formula, symmetry, case, theory, remark, result, expt.
B2 LaMg, Pm-3m, -, r²SCAN-L, -, volume 30.8 Å³/atom, volume 31.29 Å³/atom (diffraction)
NiB, Cmcm, -, DFT-PBEsol, -, volume 7.8 Å³/atom, volume 8.02 Å³/atom (diffraction)
cubic SnTi3, Pm-3m, "uniaxial [111] strain of +1%, laterally clamped", vdW-DF-cx, -, lowest optical phonon at the zone centre (negative if imaginary) 160.4 cm⁻¹, -
tetragonal Rh4CuCoTi6, I4/mmm, -, DFT (r2SCAN), -, formation energy -0.62 eV/atom, -
wurtzite ZnO, P6_3mc, -0.8% (10-10) biaxial strain, DFT (r2SCAN), -, volume 11.8 Å³/atom, "unstrained ZnO (P63mc): volume 11.90 Å³/atom (298 K, diffraction)"
rhombohedral PRhF6, R-3, -, PBEsol+SOC, -, "largest spin moment on one atom 1.778 μB; largest orbital moment on one atom, in size 0.391 μB", -
hexagonal AgCu, P-6m2, -, DFT-PBEsol, -, volume 14.2 Å³/atom, -
In3GaSb4, Pmm2, -, WC, -, lowest optical phonon at the zone centre (negative if imaginary) 34.92 cm⁻¹, -
monoclinic Au2TeS3, Cc, -, HISS, -, calculated band gap 1.80 eV, -
Mg3Ir2ZnSi2, P3m1, -, DFT (LDA), -, volume 15.5 Å³/atom, -
tetragonal Sr2SiO4, I4/mmm, -, DFT (r2SCAN), without LO-TO splitting, highest zone-center phonon frequency 622 cm-1, -
orthorhombic CuBiO4, Cmmm, -0.5% (001) biaxial strain, DFT (r2SCAN), -, lattice constant a 6.482 Å; lattice constant b 6.502 Å; lattice constant c 3.300 Å; density 8.035 g/cm³; mean distance to the nearest neighbour 1.961 Å; shortest distance from O to its first shell of neighbours 1.880 Å, -